Calculated properties

Q: What does PBEsol give for titanium dioxide-II?
A: The volume is 10.2 Å³ per atom.
When TiO2 (P42/mnm) is measured, the volume is 10.39 Å³/atom (300 K, diffraction).

Task: estimate the PBEsol result for TaNiGa (space group P-6m2, No. 187).
Answer: bulk modulus 201 GPa

Q: What does PBEsol give for Cd8S7O (space group P3m1, No. 156)?
A: The volume is 23.6 Å³ per atom.

Task: estimate the r2SCAN result for HfZr3O8 (space group P1, No. 1).
Answer: mean distance from Zr to its 7 nearest neighbours 2.165 Å

Q: What does r2SCAN0 give for SiSn (space group Pmma, No. 51)?
A: The volume is 26.4 Å³ per atom.

Q: What does PBEsol give for Ba2Bi2O2S3 (space group C2/m, No. 12) (-0.75% biaxial strain in the (100) plane)?
A: The computed band gap is 1.54 eV.

Task: estimate the PBEsol+D3 result for Na2CaZnF6 (space group Fm-3m).
Answer: energy of formation -2.91 eV per atom

Q: What does SG4 give for HfTiIr2Au2Ga2 (space group P-4m2, No. 115)?
A: The energy of formation is -0.51 eV per atom.

Q: What does LAK give for BaSn2 (space group Fd-3m, No. 227) (remark: doubtful)?
A: The density of states within about 0.2 eV of the Fermi level is 0.603 states/eV per atom.

Task: estimate the PBEsol result for KLi2AsS4 (space group I-42m, No. 121).
Answer: bulk modulus 29 GPa

Q: What does LDA give for Mg2GeSiN4 (space group I-4, No. 82)?
A: The computed band gap is 3.44 eV.

Q: What does PBEsol give for Sc6In2GaS3 (space group C2/m, No. 12)?
A: The longitudinal speed of sound in a polycrystal is 5.602 km/s, the transverse speed of sound in a polycrystal is 3.169 km/s and the elastic Debye temperature is 388.6 K.

Q: What does PBEsol give for ZrV5C6 (space group P4/mmm)?
A: The energy of formation is -0.47 eV per atom.

Q: What does PBEsol give for NaLa2TaS5O (space group P1, No. 1) (remark: doubtful)?
A: The mean electronic relative permittivity is 7.922 and the long-wavelength refractive index (mean over directions) is 2.815.

Task: estimate the HSE06 result for Pb7Sn3 (space group C2/m, No. 12).
Answer: volume 29.9 Å³ per atom

Q: What does PET-OMat-S (machine-learned potential) give for La3TeS2 (space group P-3m1, No. 164)?
A: The lowest optical phonon at the zone centre (negative if imaginary) is 79.44 cm⁻¹.